Computed values

monoclinic Ga2NbSbO8 in No. 8, fixed Al2NbSbO8 cell
functional: r2SCAN
remark: without LO-TO splitting
highest Γ-point phonon frequency: 996 1/cm

monoclinic NaOH, +1.5% uniaxial deformation along [010]
functional: PET-OMAD-S (machine-learned potential)
remark: without LO-TO splitting
highest Γ-point phonon frequency: 3663 1/cm

α-NaS, under an applied pressure of 1 GPa
functional: LDA
remark: doubtful; without LO-TO splitting
highest Γ-point phonon frequency: 475 1/cm
measured: NaS (P63/mmc) at ambient pressure: highest zone-centre phonon 450 cm⁻¹ (powder, Raman)

hexagonal YSi2
functional: LDA
remark: without LO-TO splitting
highest Γ-point phonon frequency: 429 1/cm

cubic Ag3PO4 in No. 218
functional: r2SCAN
remark: without LO-TO splitting
highest Γ-point phonon frequency: 973 1/cm

AgIn4 in I4/mmm
functional: PBE
remark: without LO-TO splitting
highest Γ-point phonon frequency: 101 1/cm

trigonal thallium indium phosphide (TlIn2P3) in No. 156, +4.5% uniaxial deformation along [1-100]
functional: PBEsol
remark: without LO-TO splitting
highest Γ-point phonon frequency: 317 1/cm

trigonal WMoCSi in No. 156
functional: PET-MAD-S 1.6 (machine-learned potential)
remark: without LO-TO splitting
highest Γ-point phonon frequency: 643 1/cm

RhCu3 in Cmmm, +1.5% biaxial strain in the (001) plane, other dimensions held
functional: PBE
remark: without LO-TO splitting
highest Γ-point phonon frequency: 232 1/cm

orthorhombic intermetallic Rh3Cu in No. 47
functional: AM05
remark: without LO-TO splitting
highest Γ-point phonon frequency: 248 1/cm

trigonal ScInSiS in No. 156
functional: r2SCAN+rVV10
remark: without LO-TO splitting
highest Γ-point phonon frequency: 330 1/cm

monoclinic platinum gold nickel silicide (PtAuNi2Si4) in No. 6
functional: SevenNet-0 (machine-learned potential)
remark: without LO-TO splitting
highest Γ-point phonon frequency: 377 1/cm

trigonal cadmium mercury sulfide (CdHgS2) in No. 156, under biaxial strain of +2.4% in the (10-10) plane
functional: PET-MAD-S 1.6 (machine-learned potential)
remark: without LO-TO splitting
highest Γ-point phonon frequency: 282 1/cm

Sr2Ca2As2O in Imm2, on the lattice of Sr2Ca2Sb2O
functional: SevenNet-0 (machine-learned potential)
remark: without LO-TO splitting
highest Γ-point phonon frequency: 302 1/cm

trigonal intermetallic Li6In5Al in No. 156
functional: SevenNet-0 (machine-learned potential)
remark: without LO-TO splitting
highest Γ-point phonon frequency: 274 1/cm

tetragonal lanthanum bismuth aluminum oxide (La3BiAl2O9) in No. 123
functional: PET-OMat-S (machine-learned potential)
remark: without LO-TO splitting
highest Γ-point phonon frequency: 802 1/cm